DFT (r2SCAN) gives Pt2CuIn (space group I4/mmm) a lattice parameter along the a axis of 4.067 Å, a cell length c of 7.481 Å, a calculated density of 15.26 g/cm^3, an average nearest-neighbor distance of 2.763 Å and an average distance between Cu and its 12 nearest neighbours of 2.800 Å.
r2SCAN+rVV10 predicts that BaAt2 (space group P-3m1) (remark: doubtful: it includes the strain energy of another functional's geometry) has a ΔE_f of -1.99 eV/atom.
SG4 predicts that NaCl-type SnTe has a ΔE_f of -0.31 eV/atom. In the lab, it shows a formation enthalpy of -61.1 kJ/mol (cubic).
DFT (r2SCAN) gives Sn2Ge2SPoTe2 (space group Fmm2) (1 + 1 superlattice) a V/N of 29.9 Å³ per atom.
SCAN gives Mg2CrMoN4 (space group P-6m2) (1 + 1 superlattice) a near-Fermi-level density of states (DOS, window half-width ≈ 0.4 eV) of 0.081 states/eV per atom.
MACE-MPA-0+D3(BJ) (machine-learned potential) gives PbZrO3 (space group Amm2) a V/N of 15.0 Å³ per atom. As measured, it has a volume of 14.36 Å³/atom (diffraction).
OFR2 predicts that NbFeNi2 (space group P4/mmm) has a magnetic moment per atom of 0.21 μB per atom.
MS2 predicts that Sc2Rh4Ni2BC (space group P4/mmm) (1 + 1 superlattice) (remark: doubtful: the average over energy may be far from the value at the Fermi level itself, and can even change the other way) has a near-Fermi-level density of states (DOS, window half-width ≈ 0.4 eV) of 0.460 states/eV per atom.
PET-OMat-S (machine-learned potential) gives MoWIrCo (space group P4/mmm) (1 + 1 superlattice) an elastic stiffness c44 of 179.2 GPa, a Poisson's ratio ν_H in the Hill approximation of 0.298, an aggregate compressional wave velocity V_P of 5.420 km/s, a polycrystalline shear wave velocity of 2.908 km/s and a θ_D from the mean sound velocity of 400.0 K.
TPSS gives Ti3Si (space group Pmmn) a V/N of 15.3 Å³ per atom.
DFT-PBEsol gives CuIn2AsS2 (space group I-4m2) a reflectance (589 nm) of 31.42 %, a refractive index at a wavelength of 589 nm of 3.308, an extinction coefficient at 589 nm of 0.856, a refractive index at a wavelength of 193 nm of 1.436 and an extinction coefficient at 193 nm of 2.192.
DFT (r2SCAN) gives Cs2Pb2AsP (space group R3m) (1 + 1 superlattice) a m_e* of 0.48 m0.
DFT (r2SCAN) gives Ta2Si3 (space group C2/m) a near-Fermi-level density of states (DOS, window half-width ≈ 0.4 eV) of 0.274 states/eV per atom.
MACE-MPA-0 (machine-learned potential) predicts that Fe3Pd4Ni (space group I4/mmm) has a K_0 of 172 GPa.
HISS+SOC predicts that a 2D form of PbAt2 (two layers, parallel, At over a deeper At) has an IP of 5.63 eV.
hybrid DFT (HSE06) predicts that wurtzite MgO has a V/N of 11.8 Å³ per atom. Experiment gives MgO (Fm-3m) a volume of 9.35 Å³/atom (300 K, diffraction).